Calculated properties

Formula, Space group, System, Theory, Result, experimental value
ordered Ba₀.₅Sr₀.₅Cl₂, #123, -, PET-OMAD-S (machine-learned potential), G_Hill 11.73 GPa; Hill Young's modulus E_H 31.70 GPa; largest normal-mode wavenumber at the simulation cell's Brillouin-zone center 197.1 1/cm; mixing energy relative to SrCl₂ and BaCl₂ in the Fm-3m structure 6.981 meV/atom; Poisson's ratio (Voigt–Reuss–Hill average) 0.351; longitudinal sound velocity v_l (polycrystalline) 3.860 km/s, -
AlB2-type ScB₂, -, +4.5% shear strain between [11-20] and [0001], WC, calculated band-gap energy 0.0 eV, "unstrained ScB2 (P6/mmm): band gap = 0 eV (a metal, no gap)"
AlRhLi₂, #216, on the lattice of Li2RhGa, DFT (LDA), density of electronic states g(E) within roughly 0.2 eV on either side of the Fermi level 0.319 states/eV per atom; ⟨v_F⟩ 7.991 10⁵ m/s, -
SnGaSrH, #156, -0.8% biaxial strain in the (0001) plane, MACE-MPA-0 (machine-learned potential), energy relative to the unstrained structure 0.920 meV/atom; half-trace of the in-plane stress tensor (compression negative) -0.845 GPa, -
half-Heusler NiTiGe, -, -, AM05, calculated minimum direct band gap 1.474 eV, -
B1 CaS, -, -, DFT-PBEsol, G_Hill 41.92 GPa; Hill Young's modulus E_H 102.5 GPa; second-order elastic constant C11 138.9 GPa; second-order elastic constant C12 23.02 GPa; second-order elastic constant C44 33.67 GPa, -
ZnO, -, "+1% biaxial strain in the (0001) plane, other dimensions held", HSE06@PBE, calculated band-gap energy 2.5 eV, unstrained ZnO (P63mc): band gap = 3.3 eV (298 K)
rhombohedral GeTe, -, -2% biaxial strain in the (0001) plane, PW91, electron effective mass 0.46 m₀, -
Zn₂HgSe₂Te, #156, -, DFT-PBEsol, heat of formation -0.4 eV atom⁻¹, -
2H-Ag, -, +3% uniaxial strain along [1-100], CHGNet 0.3.0 (machine-learned potential), atomic volume 18 Å³/atom, unstrained Ag (P63/mmc): volume = 17.81 Å³/atom (diffraction)
NiMoWTi, #216, -, MACE-MPA-0 (machine-learned potential), atomic volume 15 Å³/atom, -
Li₂CN₂, #139, -, optB86b-vdW, calculated minimum direct band gap 3.616 eV, -